Crystal  Symmetry  System  measured  Method  Remark  Result
rhombohedral InS  R3̄m  biaxially strained by -1% in the (0001) plane  unstrained InS (Pnnm): smallest direct gap = 2.45 eV (single crystal, 290 K, electroreflectance)  TASK  -  calculated lowest direct bandgap 2.100 eV
cubic spinel ZnV₂O₄  -  -  -  PET-OMat-S (machine-learned potential)  not the ground state; without LO-TO splitting  top zone-centre optical mode 635 cm-1
tetragonal ordered W₂.₅Mo₀.₅Al  P4̄m2  -  -  PET-OMAD-S (machine-learned potential)  -  incompressibility 244 GPa
monoclinic Fr₆H₂BrCl₃  Cm  biaxially strained by -3% in the (100) plane  -  HSE06 hybrid DFT  -  calculated lowest direct bandgap 3.606 eV
cubic Sr₂Ge  Fm3̄m  -  -  GGA-PBEsol  without LO-TO splitting  top zone-centre optical mode 119 cm-1
tetragonal In₃N₂P  I4̄m2  -  -  N12  -  density of states within about 0.2 eV of the Fermi energy 0.131 states/eV per atom
monoclinic Al₂BNP₂  Cm  -  -  HSE06 hybrid DFT  -  calculated lowest direct bandgap 1.041 eV; hole effective mass mh* harmonically averaged over directions 0.383 m_e
tetragonal LaPtNAs  P4/nmm  -  -  GGA-PBEsol  -  average volume per atom 18 Å³/atom
trigonal Ti₃C₂N  P3̄m1  uniaxial strain ε = +1.6% along [11̄00]  -  GGA-PBEsol  -  average volume per atom 10 Å³/atom
triclinic MgGa₂Se₂Te₂  P1  -  -  DFT-LDA  -  average volume per atom 27 Å³/atom
orthorhombic AuZn  Pmma  -  -  HSE06 hybrid DFT  -  density of states within about 0.4 eV of the Fermi energy 0.191 states/eV per atom
monoclinic ordered Mg₀.₅Cd₀.₂₅Hg₀.₂₅Se  Pm  biaxially strained by +0.5% in the (100) plane  -  GGA-PBEsol  -  total energy per atom referenced to zero strain 0.251 meV atom⁻¹; avg. in-plane stress (+ = tension) 0.285 GPa
Ba2PbSrO4  Cmmm  -  -  MS0  -  formation enthalpy -2.3 eV atom⁻¹
monoclinic Ir₂Hg₅  C2/m  cell parameters taken from Ir₂Ag₅  -  r2SCAN meta-GGA  without LO-TO splitting  top zone-centre optical mode 158 cm-1
hexagonal MoP  -  uniaxial strain ε = +2.4% along [11̄00]  -  r2SCAN meta-GGA  -  lowest Γ-point phonon frequency excluding acoustic modes (imaginary reported as negative) 387.8 cm-1
Ti3SbGa2N2  P3m1  -  -  SG4  -  formation enthalpy -0.9 eV atom⁻¹
trigonal GeSi₅C₅Sn  P3m1  5 GPa  -  rMS-RPBEl  -  average volume per atom 12 Å³/atom
monoclinic FrRbAg₂TeSe  C2/m  -  -  GGA-PBEsol  -  shear sound speed (polycrystalline) 1.603 km s⁻¹; Debye temperature from elastic constants 165.8 K
1T-TiTe₂  -  +4.5% shear, axes [11̄00] and [0001]  -  r2SCAN+D3(BJ)  -  density of states within about 0.2 eV of the Fermi energy 0.427 states/eV per atom; average Fermi velocity 4.005 10⁵ m/s; total energy per atom referenced to zero strain 2.538 meV atom⁻¹; τ 0.642 GPa
cubic Ca₃GaO  Pm3̄m  -  -  MACE-MPA-0 (machine-learned potential)  -  speed of sound (longitudinal, polycrystalline) 5.537 km s⁻¹; shear sound speed (polycrystalline) 3.166 km s⁻¹; Debye temperature from elastic constants 372.5 K
SrTiSb  I4/mmm  -  -  r2SCAN meta-GGA  -  density of states within about 0.2 eV of the Fermi energy 0.964 states/eV per atom
monoclinic Cs₂AlVTe₄  C2  -  -  r2SCAN meta-GGA  -  total magnetic moment per atom 0.2 μB per atom
trigonal Hf₂TiPt₉  P3̄m1  biaxially strained by -2.25% in the (0001) plane  -  GGA-PBEsol  without LO-TO splitting  top zone-centre optical mode 212 cm-1
monoclinic AcLaTl₂Se₂S₂  P2/m  +1.5% shear, axes [010] and [100]  -  HSE06 hybrid DFT  -  calculated bandgap energy 2.5 eV
rhombohedral AlSe  R3̄m  -  -  rev-vdW-DF2  -  average volume per atom 25 Å³/atom
tetragonal ScPd₂Cu  P4/mmm  -  -  BEEF-vdW  -  density of states within about 0.2 eV of the Fermi energy 0.436 states/eV per atom; average Fermi velocity 2.405 10⁵ m/s; orientationally averaged unscreened plasma frequency 2.633 eV; ħω_p,ab 2.604 eV; Drude ħω_p (c-axis component) 2.691 eV; direction-averaged ρλ 28.57 10⁻¹⁶ Ω m²
monoclinic In₂AlNAs₂  Cm  -  -  HSE06 hybrid DFT  -  average volume per atom 21 Å³/atom
orthorhombic Ba₃Sr₄O₇  Immm  -  -  DSH  -  calculated lowest direct bandgap 5.373 eV
tetragonal Y₂NiAuC  P4/mmm  cell parameters taken from Y₂NiCuC  -  r2SCAN meta-GGA  -  average nearest-neighbor distance 2.323 Å; average Au-site bond length (8 nearest neighbors) 3.061 Å
rhombohedral La₄Hf  R3̄m  2 GPa  -  HISS  -  density of states within about 0.2 eV of the Fermi energy 1.130 states/eV per atom
monoclinic ordered HgMo₀.₅W₀.₅O₄  C2  -  -  optB86b-vdW+U  doubtful: it includes the strain energy of another functional's geometry  ΔE_mix vs. C2/c HgWO₄ and C2/c HgMoO₄ -0.590 meV atom⁻¹
tetragonal Hf₂Ag  I4/mmm  -  -  LAK  -  average volume per atom 21 Å³/atom